First-principles data

Task: estimate the r2SCAN+U result for cubic Cs2MnI6 in Fm-3m, #225.
Answer: net spin moment 0.34 μB/atom

Q: What does DFT-r2SCAN give for cubic Ca7Ni8Zn6Ge8 in Fm-3m, #225?
A: The V/N is 17.7 Å³/atom.

Q: What does vdW-DF-cx give for monoclinic TlBSe2S in Cc, #9?
A: The V/N is 22.3 Å³/atom.

Q: What does r2SCAN+rVV10 give for trigonal SrCaCu4S4 in P-3m1, #164?
A: The computed band gap is 1.48 eV.

Q: What does r2SCAN+rVV10 give for rhombohedral Fe3Nb3SbTe3 in R3m, #160?
A: The E_form is -0.24 eV atom⁻¹.

Q: What does DFT-HSE06 give for orthorhombic RbAgHfTe3 in Cmcm, #63?
A: The computed minimum direct band gap is 0.37 eV.

Task: estimate the DFT-r2SCAN result for tetragonal YSbTe in P4/nmm, #129.
Answer: E_form -1.29 eV atom⁻¹

Q: What does r2SCAN+U give for monoclinic SrMn(PO4)2 in C2/m, #12?
A: The V/N is 12.2 Å³/atom.

Q: What does DFT-r2SCAN give for cementite-type Cr3C?
A: The net spin moment is 0.01 μB/atom.

Q: What does DFT-r2SCAN give for LiScZrO4 in Pmn21?
A: The V/N is 11.9 Å³/atom.

Task: estimate the DFT-r2SCAN result for tetragonal LiRh4SbAs2 in P4/mmm, #123.
Answer: bulk modulus B0 133 GPa

Task: estimate the DFT-r2SCAN result for orthorhombic CsMn2Te2 in Fmmm, #69.
Answer: net spin moment 0.00 μB/atom

Q: What does r2SCAN+U give for monoclinic Cs2NiFeO4 in C2, #5?
A: The computed band gap is 1.91 eV.

Q: What does DFT-r2SCAN give for trigonal CoMnS2 in P-3m1, #164?
A: The atomisation energy per atom is 4.13 eV atom⁻¹.

Q: What does DFT-r2SCAN give for orthorhombic Cu2ZnB2S5 in C222_1, #20?
A: The crystallographic density Dx is 4.12 g/cc, the E_hull (compound itself excluded from the hull) is 23 meV/atom and the atomisation energy per atom is 4.17 eV atom⁻¹.

Q: What does r2SCAN+rVV10 give for rhombohedral CdPt(BO3)2 in R-3, #148?
A: The V/N is 10.2 Å³/atom.

Q: What does DFT-HSE06 give for cubic CsNbF6 in F-43m, #216?
A: The V/N is 26.4 Å³/atom.
In the lab, CsNbF6 (R-3) shows a volume of 18.22 Å³/atom (diffraction).

Task: estimate the DFT-r2SCAN result for trigonal MgCuAs in P-3, #147.
Answer: V/N 20.2 Å³/atom
When MgCuAs (P4/nmm) is measured, the volume is 16.31 Å³/atom (diffraction).

Task: estimate the r2SCAN+U result for alpha-VO(SO4).
Answer: E_form -1.91 eV atom⁻¹
In the lab, VO(SO4) (phase not stated) shows a formation enthalpy of -312.5 kcal/mol (298 K).

Task: estimate the r2SCAN+U+rVV10 result for orthorhombic FeCl2 in Cmc2_1, #36.
Answer: current spin polarization along the optimal direction 0.0 %, max. AM spin splitting 0.00 eV, average altermagnetic spin splitting 0.000 eV and energy of the lowest non-altermagnetic order relative to the lowest altermagnetic order -1.9 meV per magnetic atom

Task: estimate the DFT-PBE result for Cr2CoNiAs4 in Pmna.
Answer: net spin moment 0.00 μB/atom

Q: What does DFT-r2SCAN give for AgNi2Cl6 in C2/m?
A: The V/N is 22.2 Å³/atom.

Task: estimate the r2SCAN+U result for hexagonal perovskite RbNiCl3.
Answer: V/N 25.1 Å³/atom
Measurements on it find a volume of 24.74 Å³/atom (diffraction).

Q: What does DFT-PBE give for orthorhombic Ti3Nb3Sn2 in C222_1, #20?
A: The E_form is -0.24 eV atom⁻¹.

Task: estimate the DFT-r2SCAN result for trigonal CaFeIO6 in P312, #149.
Answer: crystallographic density Dx 4.59 g/cc and atomisation energy per atom 4.26 eV atom⁻¹

Q: What does DFT-r2SCAN give for tetragonal Mg2Rh3Pt in P4/mmm, #123?
A: The V/N is 14.7 Å³/atom.

Q: What does DFT-r2SCAN give for rhombohedral MgCr3VS8 in R3m, #160?
A: The net spin moment is 0.69 μB/atom.

Task: estimate the DFT-r2SCAN result for tetragonal ReCoOsIr5 in P4/nmm, #129.
Answer: net spin moment 0.00 μB/atom

Q: What does DFT-PBE give for tetragonal LiCuO in I4/mmm, #139?
A: The crystallographic density Dx is 4.10 g/cc and the atomisation energy per atom is 3.95 eV atom⁻¹.

Task: estimate the r2SCAN+rVV10 result for hexagonal CdO in P6_3/mmc, #194.
Answer: E_form -1.24 eV atom⁻¹
In experiments on CdO (monteponite, Fm-3m), the formation enthalpy is -61.7 kcal/mol (298 K).

Task: estimate the DFT-HSE06 result for orthorhombic RbGeI3 in Pnma, #62.
Answer: computed band gap 2.73 eV

Task: estimate the DFT-PBE result for orthorhombic VNiB in Pnma, #62.
Answer: E_form -0.55 eV atom⁻¹